| Compound | Space group | Case | experiment | Functional | Remark | Result |
|---|---|---|---|---|---|---|
| hexagonal close-packed Zr | - | +1% uniaxial strain along [11-20] | unstrained Zr (hexagonal, P63/mmc): band gap 0 eV (a metal, no gap) | AM05 | - | theoretical band gap E_g 0.0 eV |
| NaBiTe2 | I41/amd | +6.75% shear strain between [110] and [001] | - | r2SCAN meta-GGA | doubtful: the cells may differ in a second way, such as a distortion that only some of them made, so their differences needn't come from the stated change | ⟨d_NN⟩ 3.009 angstrom; shortest bond length from Na to its first coordination sphere 3.149 angstrom; maximum distance from Na to its first-shell neighbors 3.381 angstrom |
| monoclinic Si | C2/m, No. 12 | -0.8% biaxial strain in the (001) plane | unstrained Si (Fd-3m): volume 20.02 Å³/atom (diffraction) | DFT (PBE) | - | cell volume per atom 21 Å^3/atom |
| trigonal Nb₅Ta₃N₈ | P3m1, No. 156 | -2.4% biaxial strain in the (0001) plane, other dimensions held | - | r2SCAN meta-GGA | - | density of states N(E) averaged over approximately E_F ± 0.4 eV 0.071 states/eV per atom; E_strained − E_unstrained 35.57 meV per atom; average of the two in-plane principal stresses (tension taken as positive) -22.68 GPa |
| CdZnSc4O8 | F-43m | at 20 GPa | - | WC | - | conduction-band effective mass 0.43 m_0 |
| rhombohedral AlBiO₃ | R3c, No. 161 | - | - | DFT (PBE) | doubtful: it includes the strain energy of another functional's geometry | formation energy per atom -2.0 eV atom⁻¹ |
| orthorhombic MoWN₂ | Pmm2, No. 25 | - | - | SevenNet-0 (machine-learned potential) | - | cell volume per atom 10 Å^3/atom |
| cubic ZrSrO₃ | Pm3̄m, No. 221 | +3% biaxial strain in the (111) plane, other dimensions held | - | WC | - | conduction-band effective mass 0.49 m_0 |
| Heusler Co₂FeSi | - | - | - | DFT (PBEsol) | - | cell volume per atom 11 Å^3/atom |
| orthorhombic NiPdGe₂ | Pmn2₁, No. 31 | +3% uniaxial strain along [010] | - | PET-OMAD-S (machine-learned potential) | - | cell volume per atom 15 Å^3/atom |
| cubic NbLi₃S₄ | P4̄3m, No. 215 | +2.25% biaxial strain in the (001) plane, other dimensions held | - | HSE06@PBE | - | theoretical band gap E_g 4.1 eV |
| hexagonal PbAl₂ZnO₆ | P6̄m2, No. 187 | - | - | r2SCAN meta-GGA | - | cell volume per atom 12 Å^3/atom |
| Li4NH | I41/a | +2% biaxial strain in the (100) plane, other dimensions held | - | DFT (PBEsol) | - | theoretical lowest direct bandgap 2.288 eV |
| cubic HfNF | F4̄3m, No. 216 | - | - | PBE+U | doubtful | directionally averaged hole effective mass (harmonic mean) 1.305 m_0 |
| hexagonal NiSe | P63/mmc | at 7.5 GPa | - | r2SCAN meta-GGA | - | density of states N(E) averaged over approximately E_F ± 0.2 eV 0.599 states/eV per atom; mean magnitude of the group velocity on the Fermi surface 4.231 10⁵ m/s |
| AgHgAsS3 | Cc | +1% biaxial strain in the (001) plane, other dimensions held | - | PBE+D3(BJ) | doubtful | directionally averaged hole effective mass (harmonic mean) 1.225 m_0 |